First-principles data

According to rev-vdW-DF2, PbF4 (I4/mmm, no. 139) has a volume of 15 Å³ per atom. In experiments on it, the volume is 14.48 Å³/atom (diffraction).

According to HSE, Ta5V (P4/mmm, no. 123) (-3% uniaxial strain along [110]) has a volume of 17 Å³ per atom.

At the mBEEF level, Ca2Rh3As (R-3m, no. 166) (+1% biaxial strain in the (0001) plane) shows a volume of 18 Å³ per atom.

At the rVV10 level, Bi2STeBr2 (P3m1) shows a volume of 33 Å³ per atom.

According to SCAN+rVV10, Ni3Ga2Zn (P-3m1) has a volume of 12 Å³ per atom.

At the HISS+SOC level, Zr3TaN (Pm-3m) shows a volume of 18 Å³ per atom.

At the r²SCAN level, In4GaAsSb4 (Imm2, no. 44) shows a volume of 33 Å³ per atom.

According to DFT-LDA, Na3WO3F3 (R3, no. 146) (-1.2% uniaxial strain along [0001]) has a volume of 13 Å³ per atom.

According to HSE, ZrNbV4 (F-43m, no. 216) has a volume of 15 Å³ per atom.

At the DFT-LDA level, CaMgTe2 (R-3m, no. 166) shows a volume of 27 Å³ per atom.

At the HSE level, Ti2Cr (Cmcm, no. 63) shows a volume of 15 Å³ per atom.

At the GGA-PBEsol level, ScAuSi (F-43m, no. 216) shows a volume of 19 Å³ per atom. Experimentally, ScAuSi (P-6m2) has a volume of 17.42 Å³/atom (diffraction).

At the GGA-PBEsol level, Sr2CaSnTe4 (P2/m, no. 10) shows a volume of 34 Å³ per atom.

According to WC, Ga4SbAsBi2 (I-4) has a volume of 29 Å³ per atom.

According to HSEsol, Ta3Ag (Cmmm, no. 65) has a volume of 17 Å³ per atom.

According to r²SCAN, Mg6ZnO7 (R-3m) (at 8 GPa) has a volume of 9 Å³ per atom.